First-principles data

Task: estimate the PBE+D3(BJ) result for NbWS3Te in No. 156 (+1.6% biaxial strain parallel to (0001)).
Answer: perpendicular strain ε⊥ along the (0001) normal -0.450 %

Task: estimate the HSE06 result for a sheet of ZrS2.
Answer: calculated band gap Eg 2.02 eV

Task: estimate the PBE result for a sheet of BiSbS3 (on the lattice of BiSbSe3) (remark: doubtful).
Answer: ionisation energy 6.27 eV

Task: estimate the PBEsol result for NbTaV2Si4 in Pmmm (on the lattice of HfTaV2Si4).
Answer: density of states within about 0.2 eV of the Fermi energy 0.627 states/eV per atom

Task: estimate the PBEsol result for Al3As2Sb in No. 44 (-2% biaxial strain parallel to (001)).
Answer: lowest zone-center optical phonon frequency (negative if imaginary) 66.53 1/cm

Q: What does r2SCAN+D3(BJ) give for rh-indium oxide ([1-100], [0001] shear strain component = +1.5%) (remark: without LO-TO splitting)?
A: The ω_max(Γ) is 619 1/cm.
Experimentally, unstrained In2O3 (R-3c) has a highest zone-centre phonon of 590.3 cm⁻¹ (powder, room-temperature Raman scattering).

Q: What does PET-OMAD-S (machine-learned potential) give for ordered Sn0.5Ge0.25Si0.25 in No. 160 (uniaxial [0001] strain of -2%)?
A: The energy difference ΔE with respect to the unstrained lattice is 2.416 meV atom⁻¹ and the uniaxial stress σ (positive in tension) is -1.437 GPa.

Task: estimate the PET-MAD-S 1.6 (machine-learned potential) result for Mg3BiPAs2 in No. 187.
Answer: average volume per atom 29.5 Å³/atom

Q: What does r2SCAN+D3(BJ) give for AlBN2 in No. 187 (at 2 GPa)?
A: The average volume per atom is 11.5 Å³/atom.

Task: estimate the PET-OMat-S (machine-learned potential) result for RuCoSi4 in No. 166 (at 3 GPa).
Answer: average volume per atom 13.8 Å³/atom

Q: What does AM05 give for YLuAl2O6 in No. 164?
A: The calculated band gap Eg is 3.45 eV.

Q: What does TPSS give for HgZnSe2 in P3m1?
A: The calculated band gap Eg is 0.00 eV.

Q: What does r2SCAN give for PdMg in No. 123?
A: The average volume per atom is 15.6 Å³/atom.
As measured, PdMg (Pm-3m) has a volume of 15.19 Å³/atom (diffraction).

Q: What does r2SCAN give for ordered Si0.5Sn0.5 in No. 24?
A: The bulk modulus K is 64 GPa.

Task: estimate the PBE result for TaFeB3 in Cmcm.
Answer: ΔEf -0.57 eV per atom

Task: estimate the revPBE result for AgInPCl in No. 156 (+3% biaxial strain parallel to (10-10)).
Answer: average volume per atom 29.7 Å³/atom

Task: estimate the PET-OMat-S+D3(BJ) (machine-learned potential) result for HfSSe in No. 160 (uniaxial [1-100] strain of +1.2%).
Answer: average volume per atom 22.7 Å³/atom

Q: What does r2SCAN0 give for antimony telluride in No. 62 (+1% biaxial strain parallel to (100)) (remark: doubtful)?
A: The calculated band gap Eg is 1.53 eV.
Experimentally, Sb2Te3 (phase not stated) has a band gap of 0.3 eV (approximate value, p-type).

Q: What does r2SCAN give for ScGeSe2I in No. 119?
A: The average volume per atom is 30.4 Å³/atom.

Q: What does PBE give for TiPtSi in F-43m (+1% uniaxial strain along [001], other dimensions held)?
A: The lowest zone-center optical phonon frequency (negative if imaginary) is 242.4 1/cm, the direction-averaged optical dielectric constant is 18.41 and the mean long-wavelength refractive index is 4.291.

Q: What does PBE give for Na3TaNb2O9 in P-3m1 (+3% biaxial strain in the (0001) plane, other dimensions held)?
A: The mean in-plane stress σ∥ (positive = tensile) is 11.12 GPa.

Q: What does PBE give for BaSrZrPbO6 in Pmm2?
A: The ΔEf is -2.44 eV per atom.

Task: estimate the HSE06 result for Zn4InScO7 in No. 194.
Answer: calculated Eg^dir 2.850 eV

Task: estimate the PBE result for rock-salt zirconium carbide.
Answer: elastic constant C44 152.8 GPa
In experiments on it, the C44 is 159.3 GPa (rock salt, single crystal).

Task: estimate the r2SCAN result for AlBNSb in No. 8 (uniaxial [010] strain of -2.25%).
Answer: density of states within about 0.2 eV of the Fermi energy 0.278 states/eV per atom, energy difference ΔE with respect to the unstrained lattice 4.529 meV atom⁻¹ and uniaxial stress σ (positive in tension) -2.796 GPa

Task: estimate the r2SCAN result for lead titanate in No. 38.
Answer: average volume per atom 12.6 Å³/atom
When PbTiO3 (P4mm) is measured, the volume is 12.63 Å³/atom (diffraction).

Q: What does HSE06@PBE give for silica in No. 139 (+1.5% biaxial strain parallel to (001))?
A: The calculated band gap Eg is 7.10 eV.
When unstrained SiO2 (amorphous, fused silica) is measured, the band gap is 9.0 eV (298 K).

Q: What does r2SCAN give for ThOs2B2 in No. 70 (+1.5% biaxial strain parallel to (010))?
A: The average volume per atom is 15.4 Å³/atom.

Q: What does AM05 give for Pb2SnO4 in P42/mbc (at 6 GPa)?
A: The hole effective mass (harmonic mean over directions) is 0.992 m_e.

Task: estimate the PBE result for beta-pyrochlore CsOs2O6 (uniaxial [001] strain of +1%).
Answer: average volume per atom 15.2 Å³/atom

Task: estimate the r2SCAN+rVV10 result for LuScTa2O8 in C2 (-1% biaxial strain in the (001) plane).
Answer: calculated band gap Eg 4.29 eV

Q: What does RPBE+U give for hexagonal zinc sulfide?
A: The low-frequency dielectric constant is 9.0.
Experiment gives ZnS (phase not stated) a static permittivity of 8.7.